Relaxed structures from a DFT study of K on Mo's site in MoS2 (R3m)

They can include metastable forms and reference structures, such as a clean host or a free molecule. Learned potentials proposed many of the starting structures, and made any amorphous part.

A periodic cell (KMo31S64, charge +1), relaxed in r2SCAN+rVV10:
96
Lattice="-12.7017 0 0 -6.3508 -11 0 -6.3508 -3.6667 12.3898" pbc="T T T"
Mo -7.925 -8.105 0.024
Mo -4.785 -8.104 0.018
Mo -9.427 -0.081 0.017
Mo -3.272 -0.073 0.021
Mo -11.004 -2.8 0.052
Mo -1.696 -2.797 0.051
K -19.047 -10.965 0.828
S -15.925 -9.183 1.541
S -12.704 -9.158 1.529
S -9.488 -9.177 1.546
S -14.293 -6.42 1.529
S -11.112 -6.417 1.528
S -7.966 -6.282 1.529
S -4.737 -6.284 1.528
S -9.43 -3.75 1.537
S -6.35 -3.657 1.523
S -3.269 -3.748 1.537
S -7.825 -0.944 1.534
S -4.874 -0.943 1.533
S -12.702 -3.645 1.569
S -6.353 -8.532 1.796
S -10.603 -1.215 1.796
S -2.093 -1.209 1.797
S -19.053 -10.985 4.654
S -15.866 -10.979 4.676
S -12.702 -10.979 4.677
S -9.539 -10.98 4.676
S -17.454 -8.229 4.676
S -14.287 -8.235 4.681
S -11.117 -8.234 4.681
S -7.95 -8.229 4.676
S -15.873 -5.489 4.676
S -12.702 -5.49 4.679
S -9.532 -5.489 4.677
S -6.352 -5.487 4.666
S -14.292 -2.748 4.674
S -11.113 -2.748 4.675
S -7.941 -2.735 4.666
S -4.763 -2.735 4.665
Mo -19.053 -12.821 6.216
Mo -15.877 -12.819 6.221
Mo -12.702 -12.819 6.221
Mo -9.527 -12.819 6.221
Mo -17.463 -10.068 6.217
Mo -14.288 -10.068 6.235
Mo -11.116 -10.068 6.235
Mo -7.941 -10.068 6.217
Mo -15.876 -7.317 6.234
Mo -12.702 -7.319 6.235
Mo -9.528 -7.317 6.235
Mo -6.351 -7.318 6.221
Mo -14.29 -4.571 6.232
Mo -11.114 -4.571 6.233
Mo -7.939 -4.568 6.221
Mo -4.764 -4.568 6.22
S -19.054 -10.986 7.762
S -15.883 -10.988 7.778
S -12.702 -10.996 7.785
S -9.522 -10.989 7.778
S -17.47 -8.238 7.777
S -14.292 -8.236 7.786
S -11.113 -8.236 7.786
S -7.935 -8.239 7.777
S -15.885 -5.479 7.783
S -12.703 -5.483 7.784
S -9.52 -5.48 7.784
S -6.352 -5.484 7.773
S -14.29 -2.731 7.776
S -11.116 -2.731 7.776
S -7.938 -2.737 7.774
S -4.766 -2.737 7.774
S -19.054 -12.796 10.803
S -20.613 -10.093 10.804
S -17.493 -10.092 10.805
S -14.299 -10.045 10.785
S -11.104 -10.041 10.784
S -15.87 -7.335 10.796
S -12.7 -7.319 10.754
S -9.532 -7.336 10.797
S -14.26 -4.584 10.788
S -11.138 -4.581 10.791
S -22.29 -12.86 10.875
S -15.82 -12.856 10.877
S -19.052 -7.266 10.894
S -12.701 -12.734 10.951
S -17.403 -4.611 10.973
S -7.992 -4.607 10.979
Mo -19.052 -14.646 12.336
Mo -15.886 -9.162 12.332
Mo -9.516 -9.164 12.333
Mo -12.701 -9.109 12.335
Mo -14.252 -6.43 12.34
Mo -11.149 -6.43 12.341
Mo -20.652 -11.92 12.373
Mo -17.456 -11.917 12.374
Mo -19.053 -9.157 12.381

A periodic cell (KMo31S64, charge -2, atomic moments summing to 0.9 μB), relaxed in r2SCAN+rVV10:
96
Lattice="-12.7017 0 0 -6.3508 -11 0 -6.3508 -3.6667 12.3898" pbc="T T T"
Mo -7.911 -8.12 0.005
Mo -4.764 -8.137 0.009
Mo -3.289 -0.058 0.006
Mo -9.426 -0.035 0.008
K -19.072 -11.033 0.163
S -15.888 -9.163 1.532
S -9.494 -9.174 1.523
S -12.696 -9.146 1.543
S -14.28 -6.394 1.543
S -11.118 -6.397 1.545
S -12.703 -3.586 1.511
S -7.951 -6.325 1.556
S -4.749 -6.332 1.553
S -9.451 -3.71 1.558
S -6.353 -3.658 1.562
S -3.254 -3.717 1.557
S -7.86 -0.929 1.551
S -4.852 -0.935 1.554
S -6.35 -8.82 1.657
S -10.788 -1.084 1.669
S -1.937 -1.103 1.68
S -19.053 -10.994 4.616
S -15.873 -10.994 4.626
S -12.702 -10.995 4.628
S -9.532 -10.994 4.627
S -17.464 -8.239 4.625
S -14.292 -8.245 4.621
S -11.113 -8.245 4.621
S -7.94 -8.239 4.625
S -15.879 -5.493 4.627
S -12.702 -5.49 4.621
S -9.526 -5.493 4.626
S -6.351 -5.493 4.631
S -14.293 -2.748 4.628
S -11.111 -2.747 4.626
S -7.939 -2.744 4.631
S -4.764 -2.744 4.632
Mo -15.878 -12.827 6.183
Mo -12.702 -12.826 6.187
Mo -9.527 -12.827 6.184
Mo -17.464 -10.077 6.176
Mo -14.289 -10.076 6.181
Mo -11.116 -10.076 6.182
Mo -7.94 -10.076 6.176
Mo -15.876 -7.327 6.18
Mo -12.703 -7.327 6.174
Mo -9.528 -7.327 6.18
Mo -6.351 -7.327 6.182
Mo -14.29 -4.579 6.182
Mo -11.115 -4.579 6.181
Mo -7.94 -4.578 6.186
Mo -4.763 -4.578 6.186
Mo -12.702 -1.829 6.177
S -19.053 -10.993 7.729
S -15.878 -10.992 7.737
S -12.703 -10.99 7.739
S -9.526 -10.991 7.738
S -17.465 -8.245 7.737
S -14.288 -8.242 7.732
S -11.117 -8.242 7.732
S -7.94 -8.244 7.737
S -15.874 -5.497 7.738
S -12.702 -5.497 7.733
S -9.531 -5.497 7.736
S -6.352 -5.494 7.743
S -14.288 -2.744 7.738
S -11.116 -2.744 7.737
S -7.94 -2.744 7.744
S -4.764 -2.744 7.744
S -19.047 -12.803 10.826
S -12.704 -12.602 10.824
S -20.625 -10.066 10.826
S -17.475 -10.069 10.826
S -14.297 -10.016 10.811
S -11.105 -10.027 10.815
S -15.818 -7.364 10.804
S -9.589 -7.369 10.804
S -12.704 -7.326 10.79
S -17.245 -4.696 10.805
S -8.181 -4.712 10.79
S -14.238 -4.586 10.814
S -11.176 -4.592 10.809
S -22.25 -12.835 10.864
S -15.837 -12.844 10.871
S -19.053 -7.252 10.873
Mo -19.053 -14.658 12.371
Mo -20.64 -11.899 12.384
Mo -17.454 -11.901 12.384
Mo -15.871 -9.151 12.373
Mo -9.533 -9.155 12.372
Mo -19.049 -9.133 12.382
Mo -12.702 -9.114 12.374
Mo -8.083 -6.455 12.388
Mo -17.322 -6.443 12.388
Mo -14.249 -6.429 12.372
Mo -11.159 -6.431 12.371

A periodic cell (KMo31S64, atomic moments summing to 0.9 μB), relaxed in r2SCAN+rVV10 with forces of up to 0.12 eV/Å left:
96
Lattice="-12.7017 0 0 -6.3508 -11 0 -6.3508 -3.6667 12.3898" pbc="T T T"
Mo -7.924 -8.086 0.025
Mo -4.788 -8.091 0.015
Mo -11.016 -2.802 0.045
Mo -1.684 -2.794 0.045
Mo -9.43 -0.09 0.009
Mo -3.268 -0.079 0.02
K -19.036 -10.949 0.607
S -15.936 -9.182 1.533
S -12.705 -9.158 1.539
S -9.48 -9.17 1.543
S -14.292 -6.423 1.538
S -11.11 -6.417 1.532
S -7.967 -6.272 1.543
S -4.741 -6.279 1.533
S -9.442 -3.735 1.545
S -6.351 -3.65 1.535
S -3.258 -3.731 1.544
S -7.835 -0.946 1.538
S -4.865 -0.944 1.541
S -12.701 -3.654 1.564
S -6.357 -8.586 1.768
S -10.665 -1.178 1.764
S -2.018 -1.163 1.759
S -19.052 -10.979 4.65
S -15.865 -10.976 4.665
S -12.702 -10.976 4.667
S -9.538 -10.976 4.666
S -17.458 -8.222 4.666
S -14.29 -8.228 4.668
S -11.114 -8.228 4.667
S -7.945 -8.223 4.665
S -15.874 -5.481 4.668
S -12.702 -5.48 4.667
S -9.529 -5.481 4.667
S -6.351 -5.479 4.663
S -14.293 -2.739 4.665
S -11.11 -2.738 4.664
S -7.938 -2.729 4.662
S -4.764 -2.729 4.662
Mo -19.052 -12.816 6.209
Mo -15.876 -12.812 6.215
Mo -12.701 -12.812 6.219
Mo -9.527 -12.812 6.216
Mo -17.461 -10.062 6.21
Mo -14.287 -10.062 6.223
Mo -11.115 -10.062 6.223
Mo -7.941 -10.062 6.209
Mo -15.876 -7.311 6.225
Mo -12.701 -7.312 6.222
Mo -9.526 -7.311 6.224
Mo -6.35 -7.314 6.216
Mo -14.289 -4.564 6.223
Mo -11.113 -4.564 6.223
Mo -7.939 -4.563 6.218
Mo -4.763 -4.562 6.219
S -19.052 -10.98 7.755
S -15.88 -10.98 7.772
S -12.701 -10.981 7.776
S -9.523 -10.98 7.772
S -17.468 -8.233 7.772
S -14.29 -8.229 7.775
S -11.113 -8.229 7.774
S -7.935 -8.233 7.771
S -15.881 -5.476 7.779
S -12.701 -5.477 7.774
S -9.523 -5.476 7.778
S -6.351 -5.479 7.772
S -14.289 -2.725 7.77
S -11.114 -2.725 7.77
S -7.938 -2.729 7.773
S -4.764 -2.729 7.774
S -19.054 -12.806 10.812
S -20.622 -10.095 10.813
S -17.486 -10.093 10.813
S -14.299 -10.021 10.786
S -11.11 -10.018 10.788
S -15.868 -7.338 10.799
S -12.701 -7.314 10.763
S -9.535 -7.337 10.803
S -14.248 -4.591 10.792
S -11.148 -4.586 10.796
S -22.286 -12.85 10.874
S -15.821 -12.846 10.88
S -12.703 -12.654 10.897
S -19.053 -7.28 10.887
S -17.362 -4.629 10.924
S -8.034 -4.623 10.935
Mo -15.881 -9.155 12.342
Mo -9.519 -9.157 12.346
Mo -12.706 -9.101 12.345
Mo -14.254 -6.428 12.349
Mo -19.051 -14.65 12.35
Mo -20.654 -11.924 12.379
Mo -17.457 -11.922 12.38
Mo -19.055 -9.159 12.384
Mo -11.148 -6.426 12.351

A periodic cell (KMo15S32, charge +1), relaxed in r2SCAN+rVV10:
48
Lattice="6.3508 -3.6667 -6.1949 0 7.3333 -6.1949 6.3508 3.6667 6.1949" pbc="T T T"
K 6.363 3.663 -12.336
S 6.365 -1.507 -7.82
S 4.756 1.009 -7.766
S 7.97 0.999 -7.763
S 3.242 3.632 -7.76
S 6.361 3.672 -7.784
S 1.888 6.27 -7.823
S 10.846 6.274 -7.833
Mo 4.801 -0.768 -6.209
Mo 7.931 -0.769 -6.19
Mo 3.18 1.842 -6.196
Mo 6.365 1.885 -6.199
Mo 1.732 4.546 -6.187
Mo 10.999 4.544 -6.188
Mo 4.821 4.575 -6.197
Mo 7.91 4.574 -6.204
Mo 3.308 7.245 -6.194
Mo 9.422 7.244 -6.224
S 6.367 -1.474 -4.556
S 4.756 1.003 -4.63
S 7.978 1.013 -4.629
S 3.253 3.621 -4.622
S 9.475 3.618 -4.63
S 6.368 3.675 -4.621
S 4.867 6.401 -4.616
S 7.878 6.402 -4.627
S 10.806 6.243 -4.55
S 1.919 6.252 -4.539
S 4.852 -0.931 -1.576
S 7.864 -0.934 -1.587
S 6.362 1.854 -1.561
S 4.796 4.581 -1.557
S 7.935 4.585 -1.557
S 3.139 7.297 -1.573
S 3.136 1.815 -1.523
S 9.589 1.821 -1.542
S 6.368 7.402 -1.526
Mo 6.366 0.012 -0.005
Mo 4.77 2.751 0.001
Mo 7.964 2.75 -0.006
Mo 3.201 5.508 -0.006
Mo 6.366 5.525 0
S 3.138 1.815 1.527
S 9.6 1.806 1.506
S 6.364 7.401 1.53
S 6.371 1.853 1.557
S 4.796 4.581 1.558
S 7.936 4.577 1.557

A periodic cell (KMo15S32, atomic moments summing to 0.9 μB), relaxed in r2SCAN+rVV10 with forces of up to 0.13 eV/Å left:
48
Lattice="6.3508 -3.6667 -6.1949 0 7.3333 -6.1949 6.3508 3.6667 6.1949" pbc="T T T"
S 6.317 -1.46 -7.83
S 6.308 3.683 -7.761
S 1.825 6.279 -7.835
S 10.751 6.26 -7.846
S 7.807 6.405 -7.755
S 4.714 1.023 -7.742
S 7.923 1.022 -7.743
S 9.427 3.635 -7.744
Mo 4.767 -0.751 -6.178
Mo 7.892 -0.767 -6.195
Mo 6.314 1.898 -6.175
Mo 9.498 1.854 -6.175
Mo 10.969 4.541 -6.196
Mo 1.655 4.562 -6.195
Mo 4.76 4.584 -6.183
Mo 7.852 4.584 -6.179
Mo 9.368 7.228 -6.183
Mo 3.224 7.266 -6.199
S 6.314 -1.507 -4.568
S 4.71 1.023 -4.604
S 7.924 1.005 -4.611
S 3.179 3.648 -4.614
S 9.439 3.645 -4.613
S 6.306 3.689 -4.6
S 1.788 6.301 -4.58
S 10.787 6.283 -4.556
S 4.78 6.418 -4.614
S 7.81 6.405 -4.599
S 4.796 -0.917 -1.557
S 9.538 7.304 -1.554
S 3.104 1.845 -1.523
S 9.556 1.816 -1.5
S 6.324 1.86 -1.54
S 4.743 4.592 -1.537
S 7.899 4.582 -1.536
S 6.301 7.381 -1.529
K 12.63 0.014 -0.063
Mo 6.313 0.023 0.018
Mo 4.728 2.758 0.015
Mo 7.918 2.754 0.021
Mo 6.324 5.524 0.014
Mo 9.486 5.52 0.018
S 3.09 1.834 1.523
S 9.559 1.812 1.529
S 6.304 7.397 1.528
S 6.319 1.86 1.58
S 4.749 4.588 1.575
S 7.894 4.586 1.576

A periodic cell (KMo31S64, atomic moments summing to 0.9 μB), relaxed in r2SCAN+rVV10 with forces of up to 0.11 eV/Å left:
96
Lattice="-12.7017 0 0 -6.3508 -11 0 -6.3508 -3.6667 12.3898" pbc="T T T"
S -15.917 -9.17 1.514
S -9.462 -9.19 1.512
S -14.276 -6.413 1.549
S -12.708 -3.616 1.517
S -12.696 -9.143 1.554
S -6.352 -8.821 1.628
S -11.122 -6.419 1.552
S -7.957 -6.315 1.566
S -4.746 -6.329 1.563
S -9.484 -3.696 1.558
S -6.358 -3.65 1.581
S -3.229 -3.701 1.562
S -1.882 -1.065 1.631
S -10.865 -1.046 1.609
S -7.88 -0.921 1.56
S -4.852 -0.932 1.568
S -19.051 -10.989 4.622
S -15.877 -10.994 4.624
S -12.699 -10.993 4.622
S -9.525 -10.992 4.628
S -17.463 -8.237 4.628
S -14.293 -8.242 4.612
S -11.106 -8.243 4.613
S -7.936 -8.238 4.628
S -15.878 -5.487 4.621
S -12.7 -5.484 4.612
S -9.521 -5.488 4.621
S -6.348 -5.49 4.635
S -14.289 -2.74 4.628
S -11.109 -2.736 4.625
S -7.935 -2.741 4.633
S -4.76 -2.74 4.635
Mo -19.05 -12.821 6.179
Mo -15.874 -12.824 6.182
Mo -12.699 -12.821 6.185
Mo -9.526 -12.823 6.184
Mo -17.464 -10.074 6.178
Mo -14.29 -10.071 6.17
Mo -11.111 -10.072 6.173
Mo -7.937 -10.073 6.18
Mo -15.877 -7.323 6.173
Mo -12.7 -7.324 6.16
Mo -9.525 -7.324 6.174
Mo -6.35 -7.322 6.184
Mo -14.288 -4.571 6.173
Mo -11.114 -4.572 6.171
Mo -7.939 -4.574 6.185
Mo -4.76 -4.574 6.186
S -19.05 -10.99 7.734
S -15.872 -10.987 7.734
S -12.7 -10.978 7.725
S -9.527 -10.986 7.737
S -17.458 -8.241 7.736
S -14.284 -8.236 7.717
S -11.117 -8.237 7.719
S -7.942 -8.239 7.737
S -15.867 -5.494 7.727
S -12.701 -5.496 7.718
S -9.535 -5.496 7.726
S -6.35 -5.489 7.744
S -14.284 -2.744 7.736
S -11.112 -2.744 7.734
S -7.938 -2.739 7.74
S -4.762 -2.74 7.744
S -12.7 -12.471 10.739
S -17.202 -4.72 10.745
S -8.249 -4.741 10.732
S -22.263 -12.831 10.85
S -19.043 -12.81 10.825
S -20.628 -10.079 10.828
S -17.47 -10.088 10.825
S -14.304 -9.981 10.817
S -11.098 -9.986 10.816
S -15.825 -7.367 10.816
S -9.589 -7.371 10.816
S -19.06 -7.289 10.848
S -12.707 -7.318 10.804
S -14.222 -4.593 10.815
S -11.203 -4.602 10.813
S -15.812 -12.856 10.868
K -12.732 -14.643 12.347
Mo -19.056 -14.649 12.384
Mo -20.642 -11.912 12.381
Mo -17.45 -11.915 12.384
Mo -14.25 -11.754 12.385
Mo -11.115 -11.766 12.376
Mo -19.046 -9.151 12.381
Mo -15.885 -9.154 12.384
Mo -9.525 -9.151 12.384
Mo -12.703 -9.101 12.386
Mo -8.052 -6.471 12.376
Mo -17.359 -6.444 12.375
Mo -14.256 -6.422 12.385
Mo -11.162 -6.427 12.386
Mo -9.641 -3.768 12.384
Mo -15.789 -3.731 12.374

A periodic cell (KMo15S32, charge +1), relaxed in HSE06:
48
Lattice="6.3508 -3.6667 -6.1949 0 7.3333 -6.1949 6.3508 3.6667 6.1949" pbc="T T T"
K 6.356 3.675 -11.479
S 6.354 3.677 -7.877
S 6.353 -1.752 -7.602
S 1.65 6.389 -7.589
S 11.06 6.391 -7.588
Mo 6.354 1.887 -6.304
Mo 4.811 4.569 -6.29
Mo 7.898 4.569 -6.291
Mo 4.782 -0.768 -6.193
Mo 7.927 -0.768 -6.195
Mo 1.722 4.531 -6.151
Mo 10.987 4.531 -6.152
Mo 3.304 7.243 -6.202
Mo 9.405 7.243 -6.2
S 4.743 1.062 -4.727
S 7.966 1.061 -4.729
S 3.301 3.567 -4.712
S 9.408 3.567 -4.714
S 6.355 3.668 -4.739
S 4.901 6.375 -4.704
S 7.808 6.375 -4.703
S 6.354 -1.183 -4.449
S 2.157 6.091 -4.424
S 10.554 6.093 -4.425
S 4.791 -0.917 -1.626
S 7.918 -0.917 -1.625
S 6.354 1.86 -1.614
S 1.605 4.611 -1.625
S 4.802 4.57 -1.609
S 7.907 4.57 -1.607
S 11.102 4.61 -1.623
S 3.182 7.335 -1.605
S 9.525 7.334 -1.604
S 3.114 1.798 -1.52
S 9.593 1.799 -1.518
S 6.354 7.414 -1.486
Mo 6.354 0.014 -0.096
Mo 4.762 2.745 -0.057
Mo 7.947 2.745 -0.055
Mo 3.195 5.497 -0.097
Mo 9.514 5.497 -0.096
Mo 6.354 5.508 -0.042
S 3.154 1.818 1.497
S 6.354 1.832 1.471
S 9.554 1.818 1.499
S 4.766 4.573 1.475
S 7.941 4.574 1.476
S 6.354 7.346 1.534

A periodic cell (KMo15S32, net moment 1 μB), relaxed in HSE06:
48
Lattice="6.3508 -3.6667 -6.1949 0 7.3333 -6.1949 6.3508 3.6667 6.1949" pbc="T T T"
K 6.36 3.697 -11.588
S 6.355 3.679 -7.87
S 6.353 -1.691 -7.631
S 1.649 6.393 -7.596
S 11.065 6.397 -7.592
Mo 6.354 1.895 -6.295
Mo 4.808 4.569 -6.286
Mo 7.903 4.57 -6.285
Mo 4.783 -0.753 -6.187
Mo 7.922 -0.753 -6.193
Mo 3.283 7.221 -6.205
Mo 9.427 7.224 -6.2
Mo 1.681 4.508 -6.148
Mo 11.029 4.511 -6.149
S 4.738 1.076 -4.721
S 7.968 1.073 -4.722
S 3.286 3.581 -4.706
S 9.425 3.583 -4.705
S 6.355 3.675 -4.733
S 4.889 6.372 -4.706
S 7.819 6.373 -4.704
S 6.352 -1.189 -4.45
S 2.111 6.109 -4.438
S 10.605 6.115 -4.439
S 4.792 -0.92 -1.619
S 7.921 -0.918 -1.617
S 6.354 1.852 -1.61
S 1.604 4.626 -1.62
S 4.792 4.557 -1.601
S 7.914 4.557 -1.6
S 11.103 4.623 -1.618
S 3.193 7.338 -1.599
S 9.516 7.337 -1.599
S 3.104 1.801 -1.511
S 9.602 1.802 -1.507
S 6.354 7.379 -1.498
Mo 6.354 0.014 -0.089
Mo 3.192 5.502 -0.09
Mo 9.516 5.502 -0.09
Mo 4.763 2.733 -0.05
Mo 7.943 2.734 -0.047
Mo 6.353 5.487 -0.038
S 3.139 1.816 1.489
S 6.352 1.825 1.482
S 9.564 1.82 1.494
S 4.76 4.562 1.479
S 7.946 4.563 1.48
S 6.355 7.303 1.538

A periodic cell (KMo15S32, charge -1, net moment 2 μB), relaxed in HSE06 with forces of up to 0.14 eV/Å left:
48
Lattice="6.3508 -3.6667 -6.1949 0 7.3333 -6.1949 6.3508 3.6667 6.1949" pbc="T T T"
K 6.355 3.654 -12.285
S 6.354 -1.513 -7.768
S 4.755 1 -7.759
S 7.953 1 -7.76
S 3.24 3.621 -7.759
S 9.469 3.621 -7.761
S 6.354 3.667 -7.784
S 1.871 6.26 -7.779
S 10.84 6.262 -7.78
S 4.843 6.393 -7.76
S 7.865 6.394 -7.761
Mo 4.779 -0.762 -6.195
Mo 7.93 -0.761 -6.195
Mo 6.354 1.887 -6.211
Mo 1.726 4.519 -6.195
Mo 10.983 4.519 -6.197
Mo 4.815 4.562 -6.213
Mo 7.895 4.563 -6.214
Mo 3.306 7.246 -6.198
Mo 9.404 7.246 -6.2
S 7.957 1.019 -4.65
S 3.258 3.611 -4.65
S 9.452 3.611 -4.652
S 4.86 6.385 -4.652
S 7.85 6.385 -4.652
S 6.354 -1.443 -4.579
S 4.752 1.018 -4.65
S 6.355 3.671 -4.647
S 1.939 6.221 -4.567
S 10.771 6.221 -4.569
S 3.134 1.814 -1.502
S 6.353 1.848 -1.546
S 9.573 1.815 -1.503
S 4.778 4.578 -1.543
S 7.93 4.579 -1.543
S 6.355 7.384 -1.504
Mo 6.354 0.009 -0.014
Mo 4.763 2.749 -0.005
Mo 7.945 2.749 -0.005
Mo 3.179 5.503 -0.014
Mo 6.354 5.507 -0.004
Mo 9.529 5.503 -0.013
S 3.135 1.812 1.495
S 6.354 1.842 1.532
S 9.573 1.812 1.494
S 4.774 4.581 1.531
S 7.934 4.58 1.531
S 6.354 7.385 1.496

A periodic cell (KMo15S32, charge -2, net moment 1 μB), relaxed in HSE06 with forces of up to 0.20 eV/Å left:
48
Lattice="6.3508 -3.6667 -6.1949 0 7.3333 -6.1949 6.3508 3.6667 6.1949" pbc="T T T"
K 6.339 3.616 -12.21
S 4.761 0.978 -7.762
S 7.948 0.97 -7.762
S 3.242 3.625 -7.772
S 9.46 3.621 -7.77
S 6.35 3.66 -7.796
S 1.834 6.283 -7.755
S 10.856 6.272 -7.766
S 4.823 6.401 -7.761
S 7.872 6.396 -7.769
S 6.348 -1.585 -7.733
Mo 4.781 -0.779 -6.191
Mo 7.943 -0.794 -6.188
Mo 3.189 1.839 -6.216
Mo 6.355 1.877 -6.22
Mo 1.744 4.526 -6.198
Mo 10.961 4.523 -6.199
Mo 4.813 4.56 -6.225
Mo 7.889 4.559 -6.225
Mo 3.3 7.28 -6.19
Mo 9.386 7.264 -6.192
S 4.758 1.013 -4.656
S 7.953 1.007 -4.658
S 3.269 3.61 -4.655
S 9.433 3.605 -4.659
S 6.351 3.666 -4.661
S 4.858 6.385 -4.666
S 7.839 6.38 -4.659
S 6.351 -1.46 -4.569
S 1.957 6.22 -4.551
S 10.733 6.206 -4.545
S 3.151 1.818 -1.507
S 9.568 1.814 -1.501
S 6.356 1.85 -1.547
S 4.781 4.59 -1.548
S 7.932 4.59 -1.545
S 6.348 7.407 -1.498
Mo 6.353 0 -0.026
Mo 4.765 2.758 -0.009
Mo 7.949 2.755 -0.008
Mo 3.171 5.501 -0.023
Mo 6.356 5.521 -0.009
S 3.163 1.82 1.505
S 6.357 1.839 1.519
S 9.56 1.816 1.499
S 4.774 4.595 1.524
S 7.939 4.594 1.522
S 6.347 7.408 1.487

A periodic cell (KMo15S32, charge -3), relaxed in HSE06 with forces of up to 0.16 eV/Å left:
48
Lattice="6.3508 -3.6667 -6.1949 0 7.3333 -6.1949 6.3508 3.6667 6.1949" pbc="T T T"
K 6.355 3.662 -12.364
S 6.354 -1.503 -7.768
S 4.759 1.002 -7.757
S 7.949 1.002 -7.757
S 3.24 3.623 -7.753
S 9.469 3.624 -7.754
S 6.354 3.669 -7.775
S 1.868 6.254 -7.776
S 10.843 6.255 -7.778
S 7.868 6.394 -7.751
S 4.84 6.393 -7.75
Mo 4.77 -0.768 -6.197
Mo 7.939 -0.768 -6.196
Mo 3.193 1.842 -6.2
Mo 9.515 1.842 -6.201
Mo 6.354 1.886 -6.204
Mo 1.706 4.511 -6.198
Mo 11.003 4.512 -6.199
Mo 4.812 4.562 -6.206
Mo 7.897 4.562 -6.207
Mo 3.297 7.26 -6.196
Mo 9.412 7.26 -6.199
S 4.847 6.388 -4.651
S 7.863 6.388 -4.652
S 6.354 -1.481 -4.608
S 4.759 1.011 -4.641
S 7.95 1.011 -4.641
S 3.25 3.621 -4.647
S 9.46 3.622 -4.649
S 6.355 3.673 -4.642
S 1.889 6.244 -4.601
S 10.821 6.245 -4.602
S 3.142 1.814 -1.5
S 6.353 1.843 -1.533
S 9.565 1.815 -1.501
S 4.769 4.582 -1.533
S 7.939 4.582 -1.533
S 6.354 7.367 -1.505
Mo 6.354 -0.002 -0.006
Mo 4.759 2.746 0.001
Mo 7.949 2.747 0
Mo 6.354 5.504 0
S 3.138 1.81 1.495
S 6.354 1.84 1.533
S 9.569 1.81 1.493
S 4.767 4.583 1.534
S 7.941 4.583 1.534
S 6.354 7.373 1.494

A periodic cell (KMo15S32, charge -4, net moment 1 μB), relaxed in HSE06 with forces of up to 0.14 eV/Å left:
48
Lattice="6.3508 -3.6667 -6.1949 0 7.3333 -6.1949 6.3508 3.6667 6.1949" pbc="T T T"
K 6.356 3.666 -12.343
S 6.354 -1.528 -7.789
S 4.764 0.989 -7.758
S 7.944 0.99 -7.758
S 3.235 3.632 -7.755
S 9.473 3.634 -7.755
S 6.354 3.669 -7.775
S 1.849 6.269 -7.787
S 10.862 6.27 -7.788
S 4.83 6.393 -7.749
S 7.879 6.393 -7.749
Mo 4.76 -0.778 -6.197
Mo 7.948 -0.778 -6.196
Mo 3.199 1.845 -6.205
Mo 9.51 1.846 -6.205
Mo 6.354 1.882 -6.207
Mo 1.7 4.508 -6.197
Mo 11.009 4.509 -6.198
Mo 4.81 4.562 -6.207
Mo 7.9 4.563 -6.207
Mo 3.297 7.273 -6.194
Mo 6.355 7.322 -6.203
Mo 9.413 7.274 -6.196
S 4.841 6.387 -4.652
S 7.869 6.387 -4.652
S 6.354 -1.487 -4.578
S 4.763 1.001 -4.646
S 7.946 1.002 -4.646
S 3.246 3.625 -4.649
S 9.464 3.626 -4.649
S 6.355 3.67 -4.645
S 1.884 6.248 -4.577
S 10.827 6.25 -4.578
S 3.144 1.814 -1.501
S 6.353 1.838 -1.533
S 9.562 1.814 -1.501
S 4.766 4.584 -1.535
S 7.941 4.585 -1.535
S 6.354 7.37 -1.504
Mo 4.759 2.747 -0.002
Mo 7.948 2.748 -0.002
Mo 6.354 5.506 -0.002
S 3.141 1.812 1.492
S 6.354 1.837 1.529
S 9.566 1.813 1.491
S 4.764 4.586 1.529
S 7.944 4.586 1.529
S 6.354 7.374 1.491

A periodic cell (KMo15S32, charge -3, net moment 2 μB), relaxed in HSE06 with forces of up to 0.15 eV/Å left:
48
Lattice="6.3508 -3.6667 -6.1949 0 7.3333 -6.1949 6.3508 3.6667 6.1949" pbc="T T T"
K 6.356 3.619 -12.317
S 6.354 -1.558 -7.77
S 4.762 0.979 -7.756
S 7.946 0.979 -7.756
S 3.252 3.625 -7.761
S 9.456 3.626 -7.761
S 6.354 3.661 -7.778
S 1.86 6.262 -7.8
S 10.85 6.264 -7.8
S 4.83 6.393 -7.755
S 7.879 6.393 -7.755
Mo 4.765 -0.791 -6.196
Mo 7.944 -0.791 -6.196
Mo 3.193 1.839 -6.206
Mo 9.515 1.84 -6.206
Mo 6.354 1.874 -6.209
Mo 1.747 4.528 -6.198
Mo 10.962 4.529 -6.198
Mo 4.815 4.56 -6.209
Mo 7.894 4.56 -6.209
Mo 3.311 7.288 -6.195
Mo 6.355 7.322 -6.207
Mo 9.399 7.289 -6.196
S 4.846 6.388 -4.651
S 7.864 6.388 -4.651
S 6.354 -1.505 -4.588
S 4.76 0.993 -4.65
S 7.949 0.993 -4.65
S 3.264 3.615 -4.646
S 9.445 3.616 -4.646
S 6.355 3.663 -4.645
S 1.917 6.233 -4.553
S 10.794 6.235 -4.554
S 3.151 1.823 -1.508
S 6.353 1.841 -1.535
S 9.556 1.823 -1.508
S 4.774 4.595 -1.537
S 7.933 4.595 -1.538
S 6.354 7.411 -1.492
Mo 4.762 2.758 -0.005
Mo 7.946 2.758 -0.005
Mo 6.354 5.524 -0.003
S 3.15 1.822 1.497
S 6.354 1.838 1.523
S 9.557 1.823 1.496
S 4.771 4.596 1.528
S 7.937 4.596 1.528
S 6.354 7.415 1.482
